{"compound": "PtPbF6", "space_group": "R-3", "method": "r2SCAN0", "computed minimum vertical band gap [eV]": 5.743}
{"compound": "CsK2Bi", "space_group": "Fm-3m", "method": "PBEsol", "Voigt–Reuss–Hill shear modulus [GPa]": 8.27, "E_Hill [GPa]": 20.31, "elastic stiffness c11 [GPa]": 19.74, "elastic stiffness c12 [GPa]": 8.80, "elastic stiffness c44 [GPa]": 10.91}
{"compound": "InGa3P2Sb2", "space_group": "No. 160", "system": "under +3% shear between [11-20] and [1-100]", "method": "HSE06", "computed VBM–CBM gap [eV]": 0.00}
{"compound": "Co3NiAl4", "space_group": "No. 229", "method": "PBEsol+SOC", "electronic DOS in a window of about ±0.2 eV centered on the Fermi energy [states/eV per atom]": 0.596, "highest spin moment of any atom [Bohr magnetons]": 0.243, "maximum on-site orbital magnetic moment (absolute value) [Bohr magnetons]": 0.012}
{"compound": "KNa2H3", "space_group": "No. 71", "method": "r2SCAN+D3(BJ)", "average electron effective mass [mₑ]": 0.76}
{"compound": "LiTaSe3", "space_group": "R3c", "method": "HSE06", "enthalpy of formation [eV per atom]": -0.88}
{"compound": "Pb6SiO8", "space_group": "F-43m", "method": "MS1", "computed VBM–CBM gap [eV]": 2.38}
{"compound": "Cu2TiP2", "space_group": "No. 164", "system": "in the Cu2HfP2 lattice", "method": "vdW-DF3-opt2", "electronic DOS in a window of about ±0.2 eV centered on the Fermi energy [states/eV per atom]": 0.239}
{"compound": "Ba3In2O6", "space_group": "No. 139", "system": "(110) biaxial strain, ε = +2%", "method": "vdW-DF-C09", "computed minimum vertical band gap [eV]": 1.184}
{"compound": "Ga2AlAs3", "space_group": "No. 156", "system": "biaxially strained by +3.6% in the (0001) plane, cell otherwise fixed", "method": "HSE06", "computed VBM–CBM gap [eV]": 0.93}
{"compound": "GaClBrI", "space_group": "No. 11", "method": "HSE06+D3", "⟨d⟩ from the Ga site to its 3 NNs [Å]": 2.276}
{"compound": "hexagonal tungsten disilicide", "system": "(10-10) biaxial strain, ε = +1%", "method": "r2SCAN", "remark": "without LO-TO splitting", "highest optical phonon frequency at Γ [cm⁻¹]": 413, "expt.": "WSi2 (I4/mmm): highest zone-centre phonon 450 cm⁻¹ (film, Raman scattering)"}